Calculated properties

Task: estimate the DFT-r2SCAN result for silver bismuth ditelluride [I-42d, tetragonal].
Answer: hole eff. mass (directional harmonic avg.) 0.762 m_0

Q: What does DFT-PBEsol give for TiCo [Pm-3m, cubic] (-3.6% uniaxial strain along [111])?
A: The volume per atom is 12.5 Å³/atom.

Task: estimate the rVV10 result for C11H12FIN4O3 [P1].
Answer: hole eff. mass (directional harmonic avg.) 2.318 m_0

Q: What does PET-OMat-S (machine-learned potential) give for CoV3Ge2 [P3m1, trigonal] (remark: without LO-TO splitting)?
A: The maximum zone-center phonon frequency (no LO-TO splitting) is 315 cm^-1.

Q: What does HISS give for Tl3MnCl5 [I4/mcm, tetragonal]?
A: The volume per atom is 29.4 Å³/atom.

Task: estimate the AM05 result for Ti4MnPd3 [P4/mmm, tetragonal].
Answer: formation enthalpy -0.51 eV per atom

Q: What does DFT-PBEsol give for Mo4CuPt2Ni [Amm2, orthorhombic]?
A: The volume per atom is 14.1 Å³/atom.

Q: What does DFT-r2SCAN give for RuInO4 [P21/c, monoclinic]?
A: The electronic DOS in a window of about ±0.4 eV centered on the Fermi energy is 0.216 states/eV per atom, the degree of spin polarisation around E_F is 49.82 % and the maximum local spin moment is 1.944 Bohr magnetons.

Q: What does DFT-r2SCAN give for Pt5AgP [P4/mmm, tetragonal]?
A: The electronic DOS in a window of about ±0.2 eV centered on the Fermi energy is 0.726 states/eV per atom, the polycrystalline shear modulus in the Voigt-Reuss-Hill approximation is 56.98 GPa, the Hill-averaged Young's modulus is 157.5 GPa, the elastic stiffness coefficient c11 is 283.6 GPa, the elastic stiffness coefficient c12 is 227.2 GPa and the elastic stiffness coefficient c13 is 172.1 GPa.

Q: What does DFT-PBEsol give for hafnium zirconate [P21/c, monoclinic]?
A: The formation enthalpy is -3.56 eV per atom.

Q: What does rev-vdW-DF2 give for InGa5Te3Se3 [Cm, monoclinic] (-0.5% biaxial strain in the (001) plane)?
A: The hole eff. mass (directional harmonic avg.) is 0.271 m_0.

Task: estimate the rVV10 result for C10H6Ga2F4N4 [C2/m, monoclinic] (+3% uniaxial strain along [001]).
Answer: electron band mass 2.40 m_0

Task: estimate the SevenNet-l3i5 (machine-learned potential) result for Hf2Mn3Fe [R-3m, rhombohedral] (+2.25% biaxial strain in the (10-10) plane).
Answer: strain energy per atom 7.832 meV/atom and average in-plane stress (tensile positive) 3.879 GPa

Q: What does DFT-HSE06 give for Mn2ClI5 [Amm2, orthorhombic]?
A: The theoretical VBM–CBM gap is 0.00 eV.

Q: What does MS2 give for Sn6Se5Te [P-3m1, trigonal]?
A: The volume per atom is 27.1 Å³/atom.

Task: estimate the HLE17 result for Ni3Au6Sn2Bi [P3m1, trigonal].
Answer: electronic DOS in a window of about ±0.4 eV centered on the Fermi energy 0.451 states/eV per atom

Task: estimate the MACE-MPA-0 (machine-learned potential) result for NbRuN [P4/nmm, tetragonal].
Answer: polycrystalline shear modulus in the Voigt-Reuss-Hill approximation 89.78 GPa, Hill-averaged Young's modulus 243.4 GPa, elastic stiffness coefficient c11 395.7 GPa, elastic stiffness coefficient c12 223.4 GPa, elastic stiffness coefficient c13 243.1 GPa and elastic stiffness coefficient c33 328.8 GPa

Task: estimate the DFT-PBEsol result for Nb6Fe7 [R-3m, rhombohedral] (at 4 GPa).
Answer: electronic DOS in a window of about ±0.4 eV centered on the Fermi energy 1.196 states/eV per atom, degree of spin polarisation around E_F -7.38 % and maximum local spin moment 1.154 Bohr magnetons

Task: estimate the BLYP result for Zn2SiO4 [I-42d] (at 2.5 GPa).
Answer: theoretical VBM–CBM gap 3.13 eV
Experiment gives Zn2SiO4 (willemite, R-3) at ambient pressure a band gap of 5.4 eV.

Q: What does mBEEF give for Ti3TaC3 [Cmcm, orthorhombic] (-0.8% biaxial strain in the (010) plane)?
A: The electronic DOS in a window of about ±0.4 eV centered on the Fermi energy is 0.339 states/eV per atom.

Task: estimate the DFT-PBEsol result for CoAg2Cu3Sn6 [P3m1].
Answer: electronic DOS in a window of about ±0.4 eV centered on the Fermi energy 0.431 states/eV per atom

Task: estimate the DFT-r2SCAN result for Rb2SCl4Br2 [I4/mmm, tetragonal].
Answer: formation enthalpy -1.14 eV per atom

Q: What does rev-vdW-DF2 give for NiAgIr3 [Cm, monoclinic]?
A: The theoretical VBM–CBM gap is 0.00 eV.

Q: What does DFT-HSE06 give for In2VF6 [C2/m, monoclinic] (spins ferromagnetic)?
A: The maximum local spin moment is 1.021 Bohr magnetons.

Q: What does TM give for Na2UBr6 [Fm-3m, cubic] (remark: doubtful)?
A: The electronic DOS in a window of about ±0.2 eV centered on the Fermi energy is 1.036 states/eV per atom and the degree of spin polarisation around E_F is 100 %.

Q: What does PBEsol+D3(BJ) give for Hg3GeO4 [P1, triclinic]?
A: The formation enthalpy is -0.80 eV per atom.

Q: What does SevenNet-l3i5 (machine-learned potential) give for Cr2W5 [C2/m, monoclinic] (+1.2% biaxial strain in the (010) plane)?
A: The volume per atom is 15.0 Å³/atom.

Task: estimate the rVV10 result for C17H15NO4 [P1] (-1% biaxial strain in the (001) plane).
Answer: a-axis lattice constant 6.066 angstrom, b-axis length 7.499 angstrom, lattice parameter c 7.975 angstrom, theoretical density 1.450 g/cm³, mean nearest-neighbor separation 1.131 angstrom and shortest bond length from C to its first coordination sphere 1.087 angstrom
Experimentally, C17H15NO4 (P1) has a = 6.472, b = 7.728, c = 7.996 Å (single crystal, 293.15 K, single-crystal X-ray diffraction, on the paper's own axes).

Q: What does MACE-MPA-0 (machine-learned potential) give for Pb6SSeTe4 [Cm, monoclinic] (-2% biaxial strain in the (100) plane)?
A: The volume per atom is 32.2 Å³/atom.

Task: estimate the DFT-HSE06 result for VMo8 [I4/mmm].
Answer: volume per atom 15.1 Å³/atom

Q: What does mBEEF give for Mo3VS2Se6 [Pm, monoclinic] (+2.4% biaxial strain in the (001) plane)?
A: The electronic DOS in a window of about ±0.4 eV centered on the Fermi energy is 0.296 states/eV per atom.

Task: estimate the GLLB-SC result for PbMg2ZnTe4 [Pmm2].
Answer: hole eff. mass (directional harmonic avg.) 0.569 m_0